Simulation summary

Task: estimate the PBEsol+D3(BJ) result for Ag3AuSe2 [R-3c, rhombohedral].
Answer: formation energy 0.13 eV per atom
Experiment gives Ag3AuSe2 (I4132) a formation enthalpy of -77.17 kJ/mol (powder, 298.15 K, EMF of solid-state galvanic cells).

Task: estimate the PET-OMat-S (machine-learned potential) result for CaCu2Zn2B [P4/mmm].
Answer: volume 15.4 Å³ per atom

Task: estimate the GGA-PBEsol result for CdZnSe2 [I-42d].
Answer: formation energy -0.62 eV per atom

Task: estimate the r²SCAN+D4 result for CGa3N3Si [Pm, monoclinic] (remark: doubtful: it includes the strain energy of another functional's geometry).
Answer: formation energy -0.68 eV per atom

Q: What does r²SCAN give for 4H-SZn [P6_3mc, hexagonal] (-2% uniaxial strain parallel to [11-20])?
A: The lattice constant a is 3.812 Å, the lattice constant c is 12.51 Å, the density is 4.169 g/cm³, the mean distance to the nearest neighbour is 2.324 Å, the shortest distance from Zn to its first shell of neighbours is 2.323 Å and the longest distance from Zn to its first shell of neighbours is 2.335 Å.
In experiments on unstrained SZn (4H, P63mc), a = 3.81, c = 12.45 Å. In experiments on unstrained SZn (phase not stated), the density is 4.087 g/cm³ (298 K).

Task: estimate the MS0 result for C2In2TaV3 [P3m1, trigonal].
Answer: formation energy -0.36 eV per atom

Task: estimate the HSE result for MnP-type NiSi ((100) in-plane biaxial strain of +2%, no out-of-plane cell relaxation).
Answer: theoretical band gap 0.00 eV
Experimentally, unstrained NiSi (Pnma) has a band gap of 0 eV (metallic, no gap).

Q: What does PET-OMAD-S (machine-learned potential) give for AgGeRhS4 [Imma, orthorhombic]?
A: The lowest optical phonon at the zone centre (negative if imaginary) is 82.59 cm⁻¹, the mean lattice thermal conductivity at 300 K is 4.191 W/(m K) and the mean lattice thermal conductivity at 300 K with a single isotope of each element is 4.234 W/(m K).

Q: What does DFT-LDA give for Ni5Pt [P4/mmm, tetragonal]?
A: The density of states within about 0.2 eV of the Fermi level is 1.765 states/eV per atom, the spin polarisation near the Fermi level is -73.55 % and the largest spin moment on one atom is 0.650 μB.

Task: estimate the HSE result for CdCsSe3Y [Cmcm, orthorhombic].
Answer: theoretical smallest direct gap 3.098 eV
Measurements on it find an optical gap of 2.54 eV (for light along the 11.1 Å axis, at an unstated temperature, by optical absorption, on a single crystal).

Task: estimate the r²SCAN result for zinc-blende CdS (under biaxial strain of -0.5% in the (110) plane) (remark: without LO-TO splitting).
Answer: highest zone-center phonon frequency 232 cm⁻¹
As measured, CdS (F-43m) has a highest zone-centre phonon of 246 cm⁻¹ (film, 4.1 nm, 100 K, in situ resonant Raman).

Task: estimate the DFT-LDA result for Cu2HgPbSe2Te2 [Fmm2, orthorhombic].
Answer: formation energy -0.12 eV per atom